{"formula": "SnGe", "sg": "Pmma, orthorhombic", "xc": "GGA-PBE", "remark": "doubtful: it includes the strain energy of another functional's geometry", "formation energy [eV/atom]": 0.07}
{"formula": "GaIn₃O₆", "sg": "Pm, monoclinic", "xc": "PBE+D3(BJ)", "remark": "doubtful: it includes the strain energy of another functional's geometry", "formation energy [eV/atom]": -1.64}
{"formula": "Ga₃BP₄", "sg": "P4̄3m, cubic", "xc": "DFT-LDA", "remark": "doubtful: it includes the strain energy of another functional's geometry", "formation energy [eV/atom]": -0.28}
{"formula": "Cs₃RbLi₂In₂Cl₁₂", "sg": "R3m, rhombohedral", "xc": "vdW-DF", "formation energy [eV/atom]": -2.03}
{"formula": "Ga₄Al₂AsP₅", "sg": "P1, triclinic", "xc": "r²SCAN", "formation energy [eV/atom]": -0.57}
{"formula": "Sr₂TiSnO₆", "sg": "P4/mmm, tetragonal", "xc": "TPSS", "remark": "doubtful: it includes the strain energy of another functional's geometry", "formation energy [eV/atom]": -2.76}
{"formula": "Cd₃F₂Br₄", "sg": "I4/mmm, tetragonal", "xc": "PBEsol+D3(BJ)", "formation energy [eV/atom]": -1.28}
{"formula": "LiMnAs", "sg": "P4/nmm, tetragonal", "xc": "DFT-LDA", "remark": "not the ground state; doubtful: it includes the strain energy of another functional's geometry", "formation energy [eV/atom]": -0.27}
{"formula": "Zr2SnGeO8", "sg": "I-42m", "xc": "GGA-PBEsol", "formation energy [eV/atom]": -2.59}
{"formula": "AlSb (aluminum antimonide)", "sg": "F4̄3m, cubic", "measured": "formation enthalpy -50.4 kJ/mol", "xc": "SevenNet-l3i5+D3(BJ) (machine-learned potential)", "formation energy [eV/atom]": -0.09}
{"formula": "InGaAl₄As₄Sb₂", "sg": "Cm, monoclinic", "xc": "PW91", "remark": "doubtful: it includes the strain energy of another functional's geometry", "formation energy [eV/atom]": -0.35}
{"formula": "CoPd3Ag5Sn3", "sg": "P3m1", "xc": "GGA-PBEsol", "formation energy [eV/atom]": -0.12}